DFT results

Compound  Space group  Functional  Cell volume per atom [Å³ per atom]  observed
HgBaCs2Sb2  Pmc21  r2SCAN+rVV10  40.5  -
SnCoSb  F-43m  r2SCAN  19.7  -
AgIn6Sn  P-1  r2SCAN  27.3  -
V2LiO5  Pnma  r2SCAN+U  11.6  volume 11.66 Å³/atom (diffraction)
α-magnesium chloride  -  r2SCAN+rVV10  22.1  volume 21.88 Å³/atom (diffraction)
NiCoP2O7 (nickel cobalt pyrophosphate)  C2  r2SCAN+U  10.7  -
CuCa2Ge  P21/m  r2SCAN  24.4  -
ZrScLa2O  P4/mmm  r2SCAN  23.9  -
Sc4AlC2Bi  P-6m2  r2SCAN  18.3  -
Cu3SrK2F12  R-3m  r2SCAN  14.3  -
Pu2PaNa3Se6  C2/m  r2SCAN+rVV10  26.4  -
PtMoSi  Pnma  r2SCAN  14.4  -
VSrLiF6  P-31c  r2SCAN+U  13.6  -
Rb2IBr8  P-1  r2SCAN+rVV10  35.6  -
RuY2  I4/mcm  r2SCAN  24.4  -
Pd14AgSe  Amm2  r2SCAN  15.3  -